Computed values

B1 MnO by r2SCAN meta-GGA (remark: not the ground state) → bulk modulus K 171 GPa [experiment: bulk modulus 154 GPa (rocksalt)]
Ti4CN3 [Cmmm], (001) biaxial strain, ε = -1% by LDA (VWN) → electronic DOS in a window of about ±0.2 eV centered on the Fermi energy 0.366 states/eV per atom
As2S3, sheet by PET-MAD-S 1.6 (machine-learned potential) (remark: doubtful: it relaxed to a cell whose proportions differ from the given one's by over 8%) → min. optical phonon freq. at Γ (imag. as negative) 31.82 cm-1
WMo3S8 [Pmm2] by rev-vdW-DF2 → cell volume per atom 17.9 Å3/atom
Ag2InAlSe4 [Fmm2] by MACE-MPA-0 (machine-learned potential) → cell volume per atom 27.1 Å3/atom
Hf2Ti3NbN6 [C2/m] by DFT (PBEsol) → cell volume per atom 10.3 Å3/atom
Ti2WAl5 [Pmm2], (001) biaxial strain, ε = +2% by DFT-LDA → theoretical Eg 0.00 eV
BaPb2As2O8 [P1], -1% biaxial strain in the (010) plane by DFT (PBE) → hole effective mass mh* harmonically averaged over directions 1.788 m_0, ΔE vs. the undeformed cell 0.933 meV per atom, average in-plane stress (tensile positive) -0.923 GPa
CdSe [P63/mmc] by LAK → cell volume per atom 24.7 Å3/atom [experiment: CdSe (P63mc): volume 28.05 Å³/atom (diffraction)]
Pb2Si3C3Sn2 [R3m], at 16 GPa by PET-OMat-S (machine-learned potential) → cell volume per atom 16.0 Å3/atom
La2TiScO6 [P4/mmm], keeping the La2TiFeO6 lattice by revPBE → electronic DOS in a window of about ±0.2 eV centered on the Fermi energy 0.352 states/eV per atom
Si3C2Ge [Pm] by DFT (PBEsol) (remark: doubtful: it includes the strain energy of another functional's geometry) → formation enthalpy 0.17 eV per atom
Ti2V4TaNbSi8 [Amm2] by DFT (PBEsol) → cell volume per atom 14.0 Å3/atom
Zr2Mo2InTe8 [Imm2], (001) biaxial strain, ε = +1% by LAK → total magnetic moment per atom 0.08 μB/atom
HfNi2Si2 [I4/mmm], uniaxial ε_[001] = +2%, ε⊥ = 0 by DFT (PBEsol) → mean nearest-neighbour (NN) spacing 2.381 Å, minimum distance from Ni to its nearest neighbors 2.259 Å, longest Ni–X distance (X = first-shell neighbor) 2.259 Å
Cd3Se2Te [P3m1], uniaxial ε_[0001] = +2.25%, ε⊥ = 0 by r2SCAN meta-GGA → theoretical min. direct gap 0.484 eV